Simulation summary

formula & symmetry & system & functional & remark & result & experiment \\
\hline
Se & P3$_1$21 & biaxial ε$_∥$ = +3%, (0001) plane & HSE06@PBE & - & calculated E$_g$ 1.31 eV & unstrained Se (hexagonal selenium, P3121): band gap = 1.8 eV (quoted experimental value) \\
ordered Mg$_{0.5}$Zn$_{0.5}$SiO$_3$ & R3 & uniaxially strained by -3.6% along [11$\bar{2}$0], zero transverse strain & PET-OMAD-S (machine-learned potential) & - & E$_{strained}$ − E$_{unstrained}$ 16.15 meV atom⁻¹; uniaxial stress σ (positive in tension) -16.48 GPa & - \\
GaBN$_2$ & P3m1 & - & MACE-MPA-0 (machine-learned potential) & without LO-TO splitting & highest-frequency Γ mode without LO–TO splitting 1100 cm-1 & - \\
Hf$_3$SiO$_8$ & Immm & - & HSE06@PBE & - & calculated E$_g$ 4.61 eV & - \\
Hf$_2$Zr$_3$NbN$_6$ & P3m1 & applied [1$\bar{1}$00]–[0001] shear of +1.2% & revPBE & - & near-Fermi-level density of states (DOS, window half-width ≈ 0.4 eV) 0.281 states/eV per atom & - \\
Y2AlBN4 & Cm & - & PET-OMAD-S (machine-learned potential) & - & volume 12.9 A^3/atom & - \\
ordered Hg$_{0.5}$Zn$_{0.5}$S & Cm & +3% strain applied along the [010] axis & MACE-MPA-0+D3(BJ) (machine-learned potential) & - & volume 22.7 A^3/atom & - \\
ordered Ga$_{0.875}$Al$_{0.125}$Sb & P$\bar{4}$m2 & - & DFT (PBE) & - & calculated E$_g$ 0.20 eV & - \\